Computed values

cubic CuAl3 (Pm-3m, No. 221), (111) face, 6.8 Å slab / PBE / E_vac − E_F: 4.12 eV
L10 NiCu, (110) face, 3.5 Å slab / WC / E_vac − E_F: 4.89 eV
copper(II) telluride, As incorporated on the Te sublattice (AsTe) in a sheet, substituted fraction x = 1/16 / PBEsol (remark: doubtful) / E_vac − E_F: 4.46 eV
lanthanum, (10-10)-oriented slab, thickness ≈ 10 Å, Y substituted for the outermost La / PBEsol / E_vac − E_F: 3.33 eV
CsMn2P2 (I4/mmm), (101) surface, 11.1 Å film / PBE / E_vac − E_F: 3.69 eV
B20 cobalt monogermanide (P213, No. 198), (001) face, 7.0 Å slab / LDA / E_vac − E_F: 4.52 eV
ordered MoReSe0.5S3.5, 2D form / PBE (remark: doubtful) / E_vac − E_F: 4.44 eV
AuCu3Sn4 (P-3m1), (10-10) surface, 10.8 Å film / PBEsol / E_vac − E_F: 4.39 eV
CoAgCu3 (Imm2), (010) surface, 5.4 Å film / PBEsol / E_vac − E_F: 4.62 eV
trigonal niobium subcarbide (P-3m1, No. 164), (11-20) face, 4.7 Å slab / PBE / E_vac − E_F: 3.42 eV
orthorhombic nickel monoaluminide (Pmmn, No. 59), (001) face, 10.2 Å slab / PW91 / E_vac − E_F: 3.86 eV [observed: NiAl (Pm-3m): work function = 4.8 eV (single crystal, (110) face)]
α-zirconium monosilicide (Pnma, No. 62), (001) face, 5.3 Å slab / BLYP / E_vac − E_F: 3.26 eV
rock-salt hafnium monocarbide (Fm-3m, No. 225), (001) face, 11.6 Å slab / r2SCAN / E_vac − E_F: 4.18 eV [observed: HfC (Fm-3m): work function = 3.3 eV (approximate value)]
1T-tantalum(IV) sulfide (P-3m1, No. 164), 2D form, 5L / LDA / E_vac − E_F: 5.39 eV [observed: TaS2 (P-3m1): work function = 5.2 eV]
Pd2GeSi (Pmn21), (100) surface, 7.0 Å film / r2SCAN / E_vac − E_F: 4.59 eV
NiSi2 (Fm-3m), (110) surface, 9.6 Å film / PBE / E_vac − E_F: 4.80 eV [observed: NiSi2 (Fm-3m): work function = 5.03 eV]